Calculations on an atomically thin sheet of Bi<sub>2</sub>InSbSe<sub>6</sub> with PBE+D4 yield a conduction-band effective mass of 0.17 m0.

With HSE06, we obtain for Ga4Al2N3P3 in P3m1 a theoretical E<sub>gap</sub> of 0.00 eV.

With PBE, we obtain for PbFCl-type LaOI in P4/nmm an ε(0) of 12.0.

Calculations on ferroelectric orthorhombic HfO<sub>2</sub> with MACE-MPA-0 (machine-learned potential) yield a volume per atom of 11.2 Å³/atom. When HfO2 (P21/c) is measured, the volume is 11.53 Å³/atom (diffraction).

With PBE+rVV10L, we obtain for ZnAl2S4 in Fd-3m (+0.8% uniaxial strain along [110]) a hole effective mass (harmonic mean over directions) of 0.638 m0.

With PBE, we obtain for hexagonal K<sub>2</sub>CO<sub>3</sub> (under uniaxial strain of +3% in the [0001] direction, other dimensions fixed) an ε(0) of 9.2. Experimentally, unstrained K2CO3 (P21/c) has a static permittivity of 4.96 (291 K, at 200 kHz).

With HSE06, we obtain for orthorhombic TiSiO<sub>4</sub> in Cmmm (under biaxial strain of +1.6% in the (001) plane) a theoretical lowest direct band-gap energy E<sub>dir</sub> of 2.658 eV.

With PBEsol, we obtain for trigonal InAuSb<sub>2</sub> in P3m1 a volume per atom of 30.9 Å³/atom.

Calculations on tetragonal erbium nickel germanide (ErNi9Ge2) in I4_1/amd with PBE yield a lattice constant a of 9.853 Å and a unit-cell parameter c of 6.246 Å.

Calculations on hexagonal Co<sub>2</sub>Pt<sub>2</sub>VGe in P-6m2 with PBE (remark: doubtful) yield an average DOS within approximately ±0.2 eV of the Fermi level of 0.773 states/eV per atom, a spin polarization around the Fermi energy of 3.69 % and a maximum spin magnetic moment on a single atom of 1.308 μ_B.

Calculations on orthorhombic Y<sub>3</sub>Ni<sub>2</sub>Si<sub>3</sub> in Cmcm with PBE yield a formation energy from the elements of -0.84 eV atom⁻¹.

With PBE+U, we obtain for orthorhombic RbAgCoO<sub>2</sub> in Cccm a formation energy from the elements of -0.97 eV atom⁻¹.